DFT results

- Sr2CaBr6 (Pbcn): HSE calculated smallest direct gap 5.85 eV
- OsSi2AsP3 (Cmc21): r²SCAN density ρ 5.78 g/cm3, cohesive energy E_c 4.67 eV per atom
- FeAsO4 (P3_121): r²SCAN E_f -1.44 eV per atom [measured: FeAsO4 (P21/c): formation enthalpy -899 kJ/mol, or -1.553 eV/atom (298.15 K, calorimetry)]
- TlBa2SbO6 (P-3m1): r²SCAN E_f -2.07 eV per atom
- TcMnRh2 (Pmma): GGA-PBEsol site magnetic moment (max.) 2.72 μB, μ_0M 0.00 T, absolute spin polarisation at the Fermi level 0.0 %, energy gain of the FM state over the most stable alternative spin configuration -258 meV per magnetic atom
- Ra2BaWO6 (R-3): r²SCAN volume per atom 17.5 A^3/atom
- Si2H3F5 (R3m): optB86b-vdW density ρ 1.67 g/cm3, E_hull (compound itself excluded from the hull) 37 meV per atom
- V2Tc2O9 (Immm): r2SCAN+U volume per atom 13.9 A^3/atom
- half-Heusler MgNiSb: r²SCAN volume per atom 18.3 A^3/atom
- Ba4Ge15Si8 (Pm-3n): r²SCAN density ρ 4.96 g/cm3, E_hull (compound itself excluded from the hull) 132 meV per atom, cohesive energy E_c 3.99 eV per atom, N(E_F) 0.78 per eV per atom
- Na2Au2Ge (Fdd2): r²SCAN total magnetic moment per atom 0.00 μB per atom
- Li2V3O5 (C2/m): r2SCAN+U density ρ 4.58 g/cm3, E_hull (compound itself excluded from the hull) 0 meV per atom
- K3CoO2(O2) (Pmma): r2SCAN+U volume per atom 19.4 A^3/atom
- AgUF6 (P4_2/mcm): r²SCAN site magnetic moment (max.) 0.88 μB, μ_0M 0.00 T, energy gain of the FM state over the most stable alternative spin configuration -3.1 meV per magnetic atom
- Bi2VO5 (I4mm): r2SCAN+U volume per atom 14.1 A^3/atom
- K3SeS2 (P-62m): r2SCAN, of the electrons alone refraction index 1.778, optical birefringence 0.299